First-principles data

Ti4In (Immm); HSE06; average volume per atom 18 Å³ per atom
BiSbAs2 (R3m), +1% [1-100] uniaxial strain; LDA; average volume per atom 27 Å³ per atom
rutile-type ZrO2 (P42/mnm), +1% biaxial strain in the (001) plane; PBEsol; average volume per atom 13 Å³ per atom [observed: unstrained ZrO2 (P21/c): volume 11.73 Å³/atom (298 K, diffraction)]
chalcopyrite ZnGeP2; PBE0; average volume per atom 20 Å³ per atom [observed: volume 20.05 Å³/atom (diffraction)]
Cu (Fm-3m), -1% uniaxial strain along [110]; MS-PBEl; average volume per atom 11 Å³ per atom [observed: unstrained Cu (Fm-3m): volume 11.79 Å³/atom (293 K, diffraction)]
Ni2CuSn (I4/mmm); PET-OMat-S (machine-learned potential); average volume per atom 13 Å³ per atom [observed: Ni2CuSn (Fm-3m): volume 13.05 Å³/atom (diffraction)]
Rb2HfCl2I4 (C2/m), -0.5% [100] uniaxial strain; PBEsol; average volume per atom 37 Å³ per atom
RbGeH3 (R3m); PET-OMAD-S (machine-learned potential); average volume per atom 18 Å³ per atom